Computed values

r2SCAN+rVV10 predicts that a random solid solution of Mo0.143Hf0.857S2 (space group No. 164) has a cell volume per atom of 21.8 Å³ per atom. DFT-r2SCAN gives a random solid solution of NiZn0.267Al0.733 (space group No. 221) a cell volume per atom of 11.7 Å³ per atom. DFT-r2SCAN gives Sc2GeTe (space group No. 194) a cell volume per atom of 23.4 Å³ per atom. DFT-r2SCAN predicts that alpha-bismuth(III) oxide (space group No. 14) has a cell volume per atom of 16.7 Å³ per atom. In experiments on it, the volume is 16.47 Å³/atom (diffraction).